Simulation summary

We ran rVV10 on vanadium at the Hf position in HfGeO₄ (hafnium germanate) (Pmn2₁, #31) (substituted fraction x = 1/4) and found that its total spin magnetic moment of the cell is 0.998 μ_B and its largest atomic spin magnetic moment is 0.894 μ_B.
When the (11-20) surface of PbSnSTe (R3m) (6.6 Å film) is calculated with HSE06@PBE, the calculated energy gap is 0.78 eV.
We ran rSCAN on Cd at the Y position (Cd_Y) in YVO₄ (yttrium vanadate) (I4₁/amd, #141) (25% Cd-doped) (remark: doubtful) and found that its total spin magnetic moment of the cell is 1 μ_B.
When IrCuAl₂ (P6₃mc, #186) is calculated with revPBE, the density of states N(E) averaged over approximately E_F ± 0.2 eV is 0.405 states/eV per atom.
In the lab, NbSe2 (P63/mmc) shows a work function of 5.9 eV. When a freestanding sheet of NbSe₂ (niobium(IV) selenide) (P6₃/mmc, #194) (1-layer) is calculated with PBE+D3(BJ), the work function is 5.49 eV.
When the WMoN₂(112̄0) surface (P3m1, #156) (7.3 Å thin film) is calculated with PET-MAD-S 1.6 (machine-learned potential), the surface energy γ is 1.44 J m⁻².
In experiments on AlAs (zincblende, F-43m), the electron affinity is 3.5 eV (298 K). We ran PBE on the cubic aluminium arsenide(110) surface (6.0 Å thin film) and found that its electron affinity χ is 5.02 eV.
We ran PBE on a neutral Li interstitial (Liᵢ) in SnSi₄C₅ (P3m1, #156) (30 atoms/cell) and found that its calculated largest gap near E_F is 0.483 eV and its calculated E_gap (HOMO-LUMO) is 0.000 eV.
We ran PBE on the zinc-blende boron monophosphide(110) surface (8.0 Å thin film) and found that its ionization energy is 5.68 eV.
When CoPdSi₂ (P2₁, #4) is calculated with revPBE, the density of states N(E) averaged over approximately E_F ± 0.2 eV is 0.423 states/eV per atom.
We ran r2SCAN on a freestanding sheet of MgFeClI₃ (remark: doubtful) and found that its ionization energy is 5.52 eV.
We ran r2SCAN+rVV10 on HfTeS2 (P21/m) (remark: doubtful: it includes the strain energy of another functional's geometry) and found that its ΔH_f is -1.27 eV atom⁻¹.
When InAl₂N₂P (P3m1, #156) is calculated with r2SCAN, the density of states N(E) averaged over approximately E_F ± 0.2 eV is 0.057 states/eV per atom.
When the (10-10) surface of CrPtTe2 (P-3m1) (10.9 Å film) is calculated with HSEsol (remark: doubtful: this k-mesh is coarse for a metal), the work function is 4.81 eV.
When Sc₂AlIn₂GaN₆ (C2, #5) is calculated with SevenNet-l3i5 (machine-learned potential), the transverse elastic wave velocity in the polycrystal is 3.633 km/s and the Debye temperature Θ_D from the average sound velocity is 535.8 K.
When the In₂PAs(100) surface (Pmn2₁, #31) (4.3 Å thin film) is calculated with PBE, the electron affinity χ is 3.57 eV.
We ran MACE-MPA-0 (machine-learned potential) on a neutral vacant Te site (Vac_Te) (site 3 of 3) in PbZrTe₃ (R3m, #160) (35 atoms per supercell, pure elements as reference) (remark: doubtful: it includes the strain energy of another functional's geometry) and found that its ΔE_f is 0.59 eV.
When SnBiSbTe₄ (R3m, #160) is calculated with r2SCAN+rVV10 (remark: doubtful: it includes the strain energy of another functional's geometry), the ΔH_f is -0.23 eV atom⁻¹.
We ran PW91 on the MgZnNF(112̄0) surface (P6̄m2, #187) (7.0 Å thin film) and found that its ionization energy is 4.63 eV.
We ran PBE+D3(BJ) on a freestanding sheet of BiSbS₃ (R3m, #160) (1-layer) (remark: doubtful) and found that its electron affinity χ is 5.23 eV.
We ran rev-vdW-DF2 on the In₃GaTe₄(010) surface (P1̄, #2) (13.9 Å thin film) (remark: doubtful: it includes the strain energy of another functional's geometry) and found that its surface energy γ is 0.35 J m⁻².
When a neutral vacant Rb site (Vac_Rb) (8-fold site) in Rb₂Hf₂O₅ (P4/mmm, #123) (36 atoms/cell) is calculated with AM05 (remark: doubtful: the moment doesn't fit the electron count, so bands are partly filled on this k-mesh), the total spin magnetic moment of the cell is 0.553 μ_B and the largest atomic spin magnetic moment is 0.039 μ_B.
As measured, In (I4/mmm) has a work function of 4.2 eV (clean surface in vacuum). We ran PBE on the (101) surface of In (I4/mmm) (11.1 Å film) and found that its work function is 3.72 eV.
When InGaS₂ (R3m, #160) is calculated with HSE06@PBE, the calculated largest gap near E_F is 1.718 eV and the calculated E_gap (HOMO-LUMO) is 1.718 eV.
We ran PBEsol on a neutral In vacancy (next to 1 P and 3 Sb) in In2GaP2Sb (P3m1) (24-atom cell) and found that its calculated E_gap (HOMO-LUMO) is 0.000 eV.
When SrMg2N2 (P-3m1) is calculated with B3LYP, the calculated largest gap near E_F is 3.358 eV and the calculated E_gap (HOMO-LUMO) is 3.358 eV.
We ran WC on a thin (101)-oriented layer of Hg (quicksilver) (ca. 12 Å thick, outermost mercury exchanged for zinc) and found that its work function is 4.40 eV.
When Si at the Sb position (Si_Sb) (5-fold site) in a sheet of Sb₂STe₂ (substituted fraction x = 1/12) is calculated with r2SCAN, the work function is 5.01 eV.
We ran vdW-DF-cx on a freestanding sheet of In₂SeS (remark: doubtful) and found that its electron affinity χ is 4.38 eV.
We ran WC on the AuAg(112̄0) surface (R3̄m, #166) (8.8 Å thin film) (remark: doubtful: it includes the strain energy of another functional's geometry) and found that its surface energy γ is 1.18 J m⁻².
We ran LDA on Sc₂TiSiO₇ (Cm, #8) and found that its calculated energy gap is 4.17 eV.
When the (11-20) surface of θ-TaN (P-6m2) (5.9 Å film) is calculated with PBE, the density of states N(E) averaged over approximately E_F ± 0.2 eV is 0.568 states/eV per atom.